Calculated properties

ordered Ge0.25Si0.75O2 (C2), Ge_Si[0] (site 2 of 2), calculated in a cell of 24 atoms by PBEsol -> theoretical widest gap near the Fermi level 4.428 eV, theoretical gap between filled and empty levels 4.428 eV
K2PdBr4 (P4/mmm) by r²SCAN -> theoretical band gap 1.43 eV; vs lab value: optical gap 1.82 eV (single crystal, 8 K, optical absorption)
anatase-type ZrO2 (110), 7.1 Å thick film by HSE06@PBE -> electron affinity 1.87 eV; vs lab value: ZrO2 (phase not stated): electron affinity 2.07 eV
Cd3SSeTe (P3m1) by PET-OMat-S (machine-learned potential) -> formation energy -0.55 eV per atom